Calculated properties

## rhombohedral Zn6Se5Te (R3, rhombohedral)
PET-OMAD-S (machine-learned potential) results
elastic constant C44: 22.21 GPa

## trigonal Pb2CdTe3 (P-3m1, trigonal)
MACE-MPA-0 (machine-learned potential) results
softest optical mode frequency at q = 0 (negative if unstable): 32.65 1/cm

## tetragonal MgSnO2 (P4mm, tetragonal), in the CdSnO2 lattice
PBE0@PBE results
theoretical direct band gap: 3.205 eV

## rhombohedral ScAl3O6 (R3, rhombohedral)
SevenNet-l3i5+D3(BJ) (machine-learned potential) results
G_VRH: 116.5 GPa
E_VRH: 297.0 GPa
elastic constant C11: 401.7 GPa
elastic constant C12: 170.4 GPa
elastic constant C13: 121.3 GPa
elastic constant C33: 355.0 GPa

## trigonal PdNiIn3 (P3m1, trigonal), uniaxial strain ∥ [0001]: +1.5%, transverse dimensions constant
DFT (PBEsol) results
remark: doubtful
energy difference ΔE with respect to the unstrained lattice: 2.512 meV per atom

## orthorhombic WMo2Si6 (C222, orthorhombic), uniaxially strained by +2% along [100]
DFT-LDA results
theoretical band-gap energy: 0.00 eV

## orthorhombic Pb2OFCl (Cmme, orthorhombic), biaxial ε∥ = +2.4%, (001) plane
DFT (PBE) results
V/N: 22.9 Å³ per atom
experiment: unstrained Pb2OFCl (Cmme): volume = 20.66 Å³/atom (diffraction)

## orthorhombic TiTa2NbO8 (Immm, orthorhombic), uniaxially strained by +1% along [100]
r2SCAN meta-GGA results
near-Fermi-level density of states (DOS, window half-width ≈ 0.4 eV): 0.535 states/eV per atom
energy difference ΔE with respect to the unstrained lattice: 0.804 meV per atom
σ (uniaxial, tension positive): 1.861 GPa

## monoclinic CdZn3Se2Te2 (Pm, monoclinic)
DFT (PBEsol) results
V/N: 26.4 Å³ per atom

## potassium iodide, 2D sheet, in the TlI lattice
DFT-LDA results
ionization energy: 5.79 eV

## Hf5ZrN6 (P-6m2)
MACE-MPA-0 (machine-learned potential) results
E_form: -1.77 eV/atom

## orthorhombic Ho3NiAl10 (Pmmm, orthorhombic)
DFT (PBE) results
E_form: -0.39 eV/atom

## CuMgS2 (P-4m2)
r2SCAN meta-GGA results
remark: doubtful: it includes the strain energy of another functional's geometry
E_form: -0.85 eV/atom

## zinc-blende ZnS, biaxial ε∥ = +1.5%, (001) plane
GLLB-SC results
theoretical band-gap energy: 3.58 eV
experiment: unstrained ZnS (β, F-43m): band gap = 3.6 eV (0 K)

## Ba2SiVS6 (P-3m1)
DFT (PBEsol) results
near-Fermi-level density of states (DOS, window half-width ≈ 0.2 eV): 0.375 states/eV per atom

## orthorhombic Sn3Si2C3 (Amm2, orthorhombic), under 9 GPa
LAK results
theoretical band-gap energy: 0.00 eV

## orthorhombic SnGeS2 (Pmn2_1, orthorhombic)
DFT-LDA results
softest optical mode frequency at q = 0 (negative if unstable): 49.16 1/cm

## hexagonal ZrFe6Ge6 (P6/mmm, hexagonal), biaxial ε∥ = +1.2%, (11-20) plane
r2SCAN meta-GGA results
lattice parameter along the a axis: 5.103 Å
unit-cell edge length c: 8.259 Å
mass density: 7.753 g/cc
average nearest-neighbour interatomic distance: 2.561 Å
minimum first-shell coordination distance d_min of Ge: 2.526 Å
longest Ge bond length in the first coordination shell: 2.830 Å
experiment: unstrained ZrFe6Ge6 (P6/mmm): a = 5.053, c = 8.028 Å (300 K, powder neutron diffraction)

## rhombohedral AuGaTe2 (R3m, rhombohedral)
DFT (PBE) results
elastic constant C33: 66.76 GPa
elastic constant C44: 12.15 GPa
VRH Poisson's ratio: 0.377
aggregate compressional wave velocity VP: 2.981 km/s
transverse sound velocity vt of the polycrystalline aggregate: 1.325 km/s
elastic-constant Debye temperature TD: 139.9 K

## 2H-aluminium nitride
DFT (PBEsol) results
directionally averaged hole effective mass (harmonic mean): 0.640 mₑ

## Cd4Zn3Se7 (Imm2)
DFT (PBE) results
mass density: 5.264 g/cc
average nearest-neighbour interatomic distance: 2.562 Å
lattice parameter along the a axis: 4.231 Å
cell parameter along the b axis: 29.94 Å
unit-cell edge length c: 5.970 Å
mean bond length between the Se site and its 4 nearest neighbours: 2.602 Å

## rhombohedral PbHgTe2 (R3m, rhombohedral), biaxial ε∥ = +2.4%, (0001) plane
PBE+D3(BJ) results
V/N: 38.6 Å³ per atom

## monoclinic In4NPAs2 (Cm, monoclinic), +2.4% equibiaxial strain in (001), other strain components zero
DFT (PBEsol) results
energy difference ΔE with respect to the unstrained lattice: 11.81 meV per atom
mean in-plane normal stress in the tension-positive convention: 3.240 GPa

## Ge4SSe3 (Pm), +0.5% uniaxial strain along [001]
DFT-LDA results
energy difference ΔE with respect to the unstrained lattice: 0.113 meV per atom
σ (uniaxial, tension positive): 0.338 GPa

## rock-salt lanthanum monosulphide (Fm-3m, cubic)
WC results
V/N: 24.5 Å³ per atom
experiment: volume = 25.08 Å³/atom (diffraction)

## monoclinic cobaltous chloride (C2/m, monoclinic), in the FeCl2 lattice
DFT-LDA results
magnetic moment: 0.00 μ_B/atom

## Gd5Cu2In3 (Cmcm)
PBE+U results
lattice parameter along the a axis: 14.54 Å
cell parameter along the b axis: 6.920 Å
unit-cell edge length c: 10.47 Å

## NaCl-type barium monotelluride, uniaxially strained by -4.5% along [111]
GW (G0W0@PBE) results
theoretical band-gap energy: 2.35 eV

## monoclinic Y3Sc4N7 (C2/m, monoclinic), biaxial ε∥ = -1.2%, (001) plane
PET-OMat-S+D3(BJ) (machine-learned potential) results
energy difference ΔE with respect to the unstrained lattice: 4.746 meV per atom
mean in-plane normal stress in the tension-positive convention: -5.149 GPa

## monoclinic HfNb2N3 (C2/m, monoclinic)
DFT (PBEsol) results
V/N: 10.8 Å³ per atom

## Ta2O5 (Cmmm)
RPBE results
V/N: 14.3 Å³ per atom
experiment: Ta2O5 (Pmmm): volume = 12.73 Å³/atom (diffraction)

## Zn2HgS2Se (P3m1)
vdW-DF results
remark: without LO-TO splitting
highest phonon wavenumber at q = 0 (without LO–TO splitting): 291 1/cm